DFT results

compound  space group  case  method  remark  result  experiment
BiSbSTe2  R3m  2D sheet, 3L  DFT (LDA)  doubtful  valence band maximum below the vacuum level 4.11 eV  -
(100) perovskite CrLuO3 surface  -  8.2 Å thick layer  DFT-PBEsol  not the ground state  maximum site-projected spin moment 2.267 μB  -
ordered Zr0.5Ti0.5Se2  P2/m  2D sheet, 1 monolayer  vdW-DF-C09  doubtful  vacuum work function 5.35 eV  -
Ag3TaSe4  P-43m  -  PET-OMat-S (machine-learned potential)  -  enthalpy of formation -0.45 eV/atom  -
Ga6In6P9SbAs2  Pm  -  DFT-PBEsol  -  mean nearest-neighbour (NN) distance of arsenic for a coordination number of 4 2.540 Å; mean nearest-neighbour (NN) distance of antimony for a coordination number of 4 2.663 Å  -
SnHf2SiO8  I-4m2  -  DFT-r2SCAN  doubtful  harmonic mean of the directional hole effective masses 3.717 m₀  -
(110) ordered Sn0.25Si0.75 surface  C2/m  film thickness: 7.7 Å, termination: H  DFT-PBEsol  -  valence band maximum below the vacuum level 4.97 eV  -
Ga2AsI  Cm  2D sheet, 2L  PBEsol+D3(BJ)  -  DOS near E_F (about ±0.2 eV) 0.138 states/eV per atom  -
FeMnP2Te6  R3  2D sheet, 2L  rVV10  -  vacuum work function 4.68 eV  -
AlCu2Ag2  I4mm  -  DFT-PBEsol  -  lattice constant a 2.982 Å; c-axis lattice parameter 15.89 Å  -
Ni23B6  Fm-3m  -  optB88-vdW  doubtful  DOS near E_F (about ±0.4 eV) 1.067 states/eV per atom; spin polarisation in the vicinity of the Fermi level -14.73 %  -
(010) In3Ag2Au3Pd4 surface  Imm2  6.3 Å thick layer  DFT-PBE  -  mean distance to the closest neighbouring atom 2.828 Å; slab thickness between the outermost nuclei 4.168 Å; separation of the closest pair of atoms 2.775 Å  -
theta-CuAl2  -  point defect Cu_Al⁰, 24-atom host supercell  DFT-PBE  -  DOS near E_F (about ±0.4 eV) 0.373 states/eV per atom  -
(100) FeCo surface  Cmmm  5.6 Å thick layer  DFT-PBEsol  -  magnetic moment per atom 2.34 μB/atom  -
MoB  I4_1/amd  -  PET-OMAD-S (machine-learned potential)  -  enthalpy of formation -0.56 eV/atom  formation enthalpy -104 kJ/mol (at 298 K)
orthorhombic ZnSiN2  -  -  AM05  doubtful: it includes the strain energy of another functional's geometry  enthalpy of formation -0.95 eV/atom  -